Simulation summary

With DFT-r2SCAN, we obtain for monoclinic Ba2LaSbO6 [C2/m, #12] (remark: doubtful: it includes the strain energy of another functional's geometry) a ΔEf of -2.91 eV atom⁻¹.
With PET-MAD-S 1.6+D3(BJ) (machine-learned potential), we obtain for rhombohedral LuAl3O6 [R3, #146] ([1-100] axis strained uniaxially by -0.8%) a strain energy of 0.579 meV per atom and a uniaxial stress σ (positive in tension) of -2.516 GPa.
With PET-OMat-S (machine-learned potential), we obtain for orthorhombic MnPdPtNi [Pmmm, #47] a ΔEf of -0.25 eV atom⁻¹.
Calculations on monoclinic PdNi3Si4 [Pm, #6] (biaxially strained by +2% in the (001) plane) with DFT (LDA) yield an a-axis lattice constant of 5.312 Å, a lattice parameter b of 3.416 Å, a c of 5.526 Å, a volumetric mass density of 6.540 g/cc, an avg. NN distance rNN of 2.291 Å and a shortest Si nearest-neighbour distance of 2.231 Å.
With DFT-PBEsol, we obtain for 10H-ZnS [P63mc] (+0.5% biaxial strain in the (0001) plane) an a-axis lattice constant of 3.806 Å, a c of 30.86 Å, a volumetric mass density of 4.178 g/cc, an avg. NN distance rNN of 2.323 Å, a shortest Zn nearest-neighbour distance of 2.321 Å and a distance from zinc to the furthest atom in its first coordination sphere of 2.328 Å. Experiment gives unstrained ZnS (10-layer polytype, P63mc) a = 3.824, c = 31.2 Å (diffraction). Experiment gives unstrained ZnS (phase not stated) a density of 4.1 g/cm³.
Calculations on rock salt germanium carbide [Fm-3m, #225] (biaxially strained by +3% in the (001) plane) with DFT-PBEsol yield a theoretical band gap Eg of 0.00 eV.
With PBE+D3, we obtain for monoclinic Si2GeO6 [C2, #5] (biaxially strained by +3.6% in the (001) plane) a theoretical band gap Eg of 4.44 eV.
Calculations on L12 Ni3Fe [Pm-3m] with PW91 yield a magnetic moment per atom of 1.17 μ_B/atom. In the lab, it shows a saturation moment per atom of 1.183 μB (magnetic induction).
Calculations on tetragonal Hf2TiC2O [I4/mmm, #139] (fixed Hf2TiN2O cell) with rev-vdW-DF2+U yield a near-Fermi-level density of states (DOS, window half-width ≈ 0.2 eV) of 0.293 states/eV per atom.
Calculations on a 2D sheet of BiInBr6 (+2.4% in-plane biaxial strain) with PET-MAD-S 1.6+D3(BJ) (machine-learned potential) yield a strain energy of 4.122 meV per atom and an average in-plane stress (tensile positive) of 0.500 N/m.
With DFT-PBE, we obtain for tetragonal perovskite potassium niobate (biaxially strained by -0.8% in the (001) plane) a cell volume per atom of 13.5 Å³/atom. In the lab, unstrained KNbO3 (P4mm) shows a volume of 12.98 Å³/atom (diffraction).
With DFT (LDA), we obtain for a 2D sheet of NbSSe (+1.5% in-plane biaxial strain) a near-Fermi-level density of states (DOS, window half-width ≈ 0.2 eV) of 0.918 states/eV per atom, a strain energy of 6.215 meV per atom and an average in-plane stress (tensile positive) of 1.964 N/m.
With DFT-PBE, we obtain for orthorhombic zirconium monosilicide (ZrSi) [Pnma, #62] (fixed IrSi cell) a near-Fermi-level density of states (DOS, window half-width ≈ 0.4 eV) of 0.755 states/eV per atom.
Calculations on orthorhombic AgTaNbMo3 [Cmm2, #35] with PET-OMat-S (machine-learned potential) yield a VRH shear modulus G of 36.83 GPa, a VRH Young's modulus of 103.7 GPa, a Poisson's ratio νH in the Hill approximation of 0.408, a polycrystalline P-wave velocity of 4.646 km/s, a S-wave velocity of the polycrystalline material of 1.830 km/s and a Debye temperature from elastic wave velocities of 240.8 K.
Calculations on tetragonal Nb2S5 [I4/mmm, #139] (pressure: 6 GPa) with GFN1-xTB (tight binding) yield a cell volume per atom of 21.2 Å³/atom.
Calculations on monoclinic TiMo7 [C2/m, #12] ([001] axis strained uniaxially by -1%) with PET-OMAD-S (machine-learned potential) yield a cell volume per atom of 15.2 Å³/atom.
Calculations on monoclinic AlInN2 [Cm, #8] (biaxially strained by +0.75% in the (001) plane) with DFT-PBEsol (remark: doubtful) yield an average electronic part of the relative permittivity of 6.226 and a long-wavelength index of refraction (isotropic average) of 2.495.
Calculations on cubic Si3Ge5 [P-43m, #215] with CHGNet 0.3.0 (machine-learned potential) (remark: without LO-TO splitting) yield a highest-frequency Γ mode without LO–TO splitting of 213 cm^-1.
With MACE-MPA-0 (machine-learned potential), we obtain for ZrTaPdZn [P4mm] an elastic constant C11 of 136.9 GPa, an elastic constant C12 of 161.3 GPa, an elastic constant C13 of 107.8 GPa, an elastic constant C33 of 147.6 GPa and an elastic constant C44 of 56.80 GPa.
With DFT-r2SCAN, we obtain for trigonal Lu2Ge2O5 [P-3m1, #164] a theoretical band gap Eg of 0.98 eV.
Calculations on hexagonal Mg3Ag [P63/mmc, #194] with DFT-r2SCAN (remark: doubtful: it includes the strain energy of another functional's geometry) yield a ΔEf of -0.11 eV atom⁻¹.
Calculations on Bi2Sb2S3Se3 [R3m] (+1.5% uniaxial strain along [1-100], other dimensions held) with revPBE+D3 yield a strain energy of 1.724 meV per atom and a uniaxial stress σ (positive in tension) of 1.343 GPa.
Calculations on Ca2FeNbO6 [P4/mmm] with DFT-PBEsol yield a near-Fermi-level density of states (DOS, window half-width ≈ 0.2 eV) of 0.291 states/eV per atom and an electron spin polarization in an energy window around EF of -56.14 %.
Calculations on 2H-tungsten diselenide (biaxially strained by +0.5% in the (0001) plane) with PBE+D3(BJ) (remark: without LO-TO splitting) yield a highest-frequency Γ mode without LO–TO splitting of 304 cm^-1. When unstrained WSe2 (P63/mmc) is measured, the highest zone-centre phonon is 310 cm⁻¹ (resonant Raman scattering).
Calculations on rhombohedral Mg2TiGeO6 [R3, #146] (pressure: 15 GPa) with DFT-PBEsol yield a theoretical band gap Eg of 3.50 eV.
Calculations on SrCaTi2O6 [Cmmm] (+2% biaxial strain in the (001) plane, other dimensions held) with SevenNet-l3i5 (machine-learned potential) yield a strain energy of 10.69 meV per atom and an average in-plane normal stress (+ tensile, − compressive) of 6.901 GPa.
Calculations on trigonal CaGaGeH [P3m1, #156] (biaxially strained by -1% in the (0001) plane) with DFT (LDA) yield a theoretical band gap Eg of 0.27 eV.
With PBE+D3, we obtain for hexagonal Al2SeS [P-6m2, #187] an elastic constant C13 of 10.55 GPa, an elastic constant C33 of 39.63 GPa, an elastic constant C44 of 8.15 GPa and a Poisson's ratio νH in the Hill approximation of 0.260.
With DFT (LDA), we obtain for trigonal SnPtSe4 [P-3m1, #164] (remark: doubtful: it includes the strain energy of another functional's geometry) a ΔEf of -0.35 eV atom⁻¹.
Calculations on monoclinic VCrH [Cm, #8] with DFT (LDA) yield a theoretical band gap Eg of 0.00 eV.
With DFT-PBE, we obtain for monoclinic Mn2FeO3 [P2/m, #10] (biaxially strained by -1.5% in the (001) plane) a distance from manganese to the furthest atom in its first coordination sphere of 2.208 Å and an out-of-plane strain normal to (001) of 1.404 %.
Calculations on D023 zirconium trialuminide [I4/mmm, #139] (biaxially strained by -2% in the (001) plane) with DFT-r2SCAN yield a cell volume per atom of 16.7 Å³/atom. Experimentally, unstrained ZrAl3 (I4/mmm) has a volume of 17.26 Å³/atom (diffraction).